First-principles data

Crystal & Symmetry & Functional & Result & experimental value \\
\hline
orthorhombic Ca2IrPdZn & Imm2, No. 44 & PBEsol + SOC & plasma energy (a) 4.2 eV; plasma energy (b) 3.4 eV; plasma energy (c) 4.3 eV & - \\
Y4PtGa12 & Im-3m & r²SCAN & plasma energy 3.6 eV; root mean square Fermi speed 0.64 ×10⁶ m/s; states of both spins at Fermi level 0.22 per eV per atom; electron phonon coupling lambda 0.34; transport electron phonon coupling 0.34; phonon energy below which half of the transport coupling lies 15 meV & - \\
orthorhombic nickel monosilicide & Pmmn, No. 59 & r²SCAN & plasma energy (a) 5.0 eV; plasma energy (b) 4.8 eV; plasma energy (c) 5.5 eV & NiSi (Pnma): plasma energy = 3.8 eV (Drude fit to optical constants) \\
orthorhombic YCoGe2 & Cmcm, No. 63 & r²SCAN & plasma energy (a) 5.0 eV; plasma energy (b) 2.8 eV; plasma energy (c) 5.7 eV & - \\
orthorhombic titanium monosilicide & Cmcm, No. 63 & r²SCAN & plasma energy (a) 2.9 eV; plasma energy (b) 3.0 eV; plasma energy (c) 3.3 eV & - \\
orthorhombic CaPdIn4 & Cmcm, No. 63 & r²SCAN & plasma energy 5.3 eV; root mean square Fermi speed 0.90 ×10⁶ m/s; states of both spins at Fermi level 0.31 per eV per atom; electron phonon coupling lambda 0.37; transport electron phonon coupling 0.37; phonon energy below which half of the transport coupling lies 9.1 meV & - \\
epsilon-dititanium nitride & P42/mnm, No. 136 & r²SCAN & plasma energy 3.9 eV; root mean square Fermi speed 0.40 ×10⁶ m/s; states of both spins at Fermi level 0.45 per eV per atom; electron phonon coupling lambda 0.36; transport electron phonon coupling 0.37; phonon energy below which half of the transport coupling lies 32 meV & - \\
hexagonal YbMgGa4 & P-6m2, No. 187 & PBEsol + SOC & plasma energy 3.1 eV; root mean square Fermi speed 0.44 ×10⁶ m/s; coupling weighted logarithmic mean phonon energy 13 meV; coupling weighted root mean square phonon energy 16 meV; lambda times mean square phonon energy 45 meV²; phonon energy below which half of lambda lies 13 meV & - \\
tetragonal LaAg2Si2 & I4/mmm, No. 139 & r²SCAN & plasma energy 4.3 eV; root mean square Fermi speed 0.74 ×10⁶ m/s; coupling weighted logarithmic mean phonon energy 18 meV; coupling weighted root mean square phonon energy 23 meV; lambda times mean square phonon energy 130 meV²; phonon energy below which half of lambda lies 15 meV & - \\
rhombohedral AgZnAl2 & R-3m, No. 166 & r²SCAN & plasma energy (a) 8.4 eV; plasma energy (c) 5.5 eV & - \\
CrB-type ThRh & - & PBEsol + SOC & plasma energy 5.0 eV; root mean square Fermi speed 0.59 ×10⁶ m/s; states of both spins at Fermi level 0.62 per eV per atom; electron phonon coupling lambda 0.36; transport electron phonon coupling 0.34; phonon energy below which half of the transport coupling lies 9.8 meV & - \\
orthorhombic TiNi2Cu & Pmmn, No. 59 & r²SCAN & plasma energy (a) 4.9 eV; plasma energy (b) 4.5 eV; plasma energy (c) 3.1 eV & - \\